Computed values

B-type Sc2O3 (#12), +0.75% uniaxial strain along [001]; r²SCAN (remark: without LO-TO splitting); highest phonon wavenumber at q = 0 (without LO–TO splitting): 680 cm-1 [experiment: unstrained Sc2O3 (Ia-3): highest zone-centre phonon 669 cm⁻¹ (powder, Raman)]
Sr2ScBiO6 (#148); HSE06 (remark: without LO-TO splitting); highest phonon wavenumber at q = 0 (without LO–TO splitting): 733 cm-1